[vdW-DF2] celestine (strontium sulfate): cell parameter a = 8.496 Å, lattice parameter b = 5.495 Å, c-axis length = 7.017 Å [experiment: a = 8.371, b = 5.355, c = 6.87 Å (diffraction, on the paper's own axes)]
[B3LYP] rhombohedral Na2Mg(CO3)2 (#148): calculated minimum direct band gap = 6.93 eV
[AM05] hexagonal Sc3In (P63/mmc): P-wave velocity = 5.12 km/s, shear sound velocity = 2.96 km/s, θ_Debye = 347 K [experiment: Debye temperature = 343 K (from elastic constants, sound velocity)]
[HSE06+D3] rock-salt europium monoxide: θ_Debye = 361 K [experiment: Debye temperature = 350 K]